- C14H24Si2 (space group C2/m), P = 1 GPa: HSE06+BSE binding energy of the lowest Q = 0 exciton 2.253 eV, 589 nm refractive index with excitonic contributions included 1.792
- InAl4P4As (space group I-4): LDA E_f -0.51 eV/atom
- Na2HfF6 (space group P-31m): GGA-PBEsol Hill shear modulus 23.57 GPa, VRH Young's modulus 60.16 GPa, C11 67.01 GPa, C12 26.36 GPa, C13 36.89 GPa, C33 71.57 GPa
- YFe4Cu3O12 (space group Im-3), parallel spins: LDA magnetization M 0.31 Bohr magnetons per atom
- kyanite (Al2SiO5) (space group P-1), uniaxial [010] strain of -1.5%: r²SCAN V/N 9.1 Å³/atom [expt.: unstrained Al2SiO5 (P-1): volume = 9.19 Å³/atom (diffraction)]
- Os4Rh5 (space group I4/mmm): r2SCAN+rVV10 E_f 0.03 eV/atom
- NbS2 (space group P-6m2): r2SCAN+D3(BJ) V/N 19.2 Å³/atom
- Sc3Ti3Rh4In6 (space group Amm2): r²SCAN ρ_calc 7.673 g/cm3, mean nearest-neighbour distance 2.771 Å, a 6.320 Å, b 12.78 Å, length of lattice vector c 7.391 Å, mean distance between the titanium site and the 12 closest atoms 2.970 Å
- ordered Mg0.5Zn0.5LaIn (space group Cmme): HSE (remark: doubtful: it includes the strain energy of another functional's geometry) relative energy E_rel (reference: Immm ordering) 11.85 meV/atom
- Cd5SSeTe3 (space group R3m), R3m order with 21% unlike pairs: Stillinger-Weber (force field) ΔE relative to the R3m ordered structure (14% unlike pairs) 0.017 meV/atom
- Sc6YGaN8 (space group C2): PET-OMAD-S (machine-learned potential) bulk modulus K 193 GPa
- NbWAl2Rh2 (space group Imm2), using the NbWRu2Rh2 cell parameters: HSEsol calculated E_g 0.00 eV
- ordered Mg0.8Zn0.2S (space group R3m), uniaxial [11-20] strain of -1.5%: HSE V/N 21.9 Å³/atom
- H4CrO2Cl2 (space group C2/m), spins parallel: HSE magnetization M 0.44 Bohr magnetons per atom
- AgCo8 (space group I4/mmm): LDA magnetization M 1.38 Bohr magnetons per atom
- Nb2ZrS4Te2 (space group P-3m1): HSE (remark: doubtful: it includes the strain energy of another functional's geometry) E_f -1.08 eV/atom
- UAgSi (space group P63/mmc): GGA-PBEsol calculated E_g 0.00 eV
- FeSi2 (space group I4/mmm): r²SCAN (remark: doubtful: the cell is unstable against strain in DFT) Hill shear modulus 80.74 GPa, VRH Young's modulus 206.4 GPa, Hill-averaged Poisson ratio 0.278, longitudinal sound speed in the polycrystalline material 7.120 km/s, transverse elastic wave velocity in the polycrystal 3.948 km/s, Debye temperature from elastic wave velocities 572.4 K [expt.: FeSi2 (Cmce): Young's modulus = 205 GPa; FeSi2 (β, Cmce): Debye temperature = 618 K (powder, 300 to 850 K, from temperature dependence of Mössbauer absorption area, Mössbauer f-factor)]
- ordered In0.75Ga0.25Se0.75S0.25 (space group Cm), (100)-plane biaxial strain: -2%: r2SCAN0 calculated E_g 2.68 eV
- Cd3Hg3Se5Te (space group C2/m): BLYP (remark: doubtful: it includes the strain energy of another functional's geometry) E_f -0.27 eV/atom
- La2Ni3MnPb4 (space group P-4m2): GGA-PBEsol (remark: not the ground state) magnetization M 0.36 Bohr magnetons per atom
- ordered In0.25Ga0.75As0.75Sb0.25 (space group R3m): MACE-MPA-0 (machine-learned potential) V/N 26.7 Å³/atom
- SnC2N4 (space group Pn-3m): B1WC calculated E_g 5.24 eV
- Li2HgSiS2Se2 (space group Fmm2): r²SCAN (remark: doubtful) hole conductivity effective mass (directional harmonic mean) 1.049 mₑ
- HgCd3STe3 (space group R3m): Stillinger-Weber (force field) lowest zone-center optical phonon frequency (negative if imaginary) 33.71 cm^-1
- Ag2CrSe2F (space group Pmmn), spin-polarized, FM: r²SCAN density of states within about 0.4 eV of the Fermi energy 0.087 states/eV per atom, spin polarisation near the Fermi level 77.65 %, largest atomic spin magnetic moment 3.171 μB
- VWS3Se (space group R3m), on the lattice of NbWS3Se: rev-vdW-DF2 magnetization M 0.13 Bohr magnetons per atom
- orthorhombic perovskite MgGeO3: GW (G0W0 from r2SCAN) strong-absorption edge at α = 10 × 10⁴ cm⁻¹ 6.366 eV, optical reflectivity at a wavelength of 589 nm 8.255 %, n(589 nm) 1.806, extinction coefficient at 589 nm 0.000, n(193 nm) 2.114, extinction coefficient at 193 nm 0.164 [expt.: MgGeO3 (phase not stated): refractive index = 1.759 (at 589 nm, greatest principal value)]
- ZrNbSnS6 (space group P3m1): rev-vdW-DF2 E_f -1.10 eV/atom
- spinel MgV2O4 (space group Fd-3m): PET-OMat-S (machine-learned potential) (remark: not the ground state) Hill shear modulus 54.20 GPa, VRH Young's modulus 146.2 GPa, C11 205.2 GPa, C12 138.8 GPa, C44 75.31 GPa, Hill-averaged Poisson ratio 0.349
- Sr4PBiS (space group I4mm), P = 3 GPa: PBEsol+D3(BJ) electron effective mass m* 0.09 mₑ
- ZnCu7 (space group Fm-3m): GGA-PBEsol E_f -0.04 eV/atom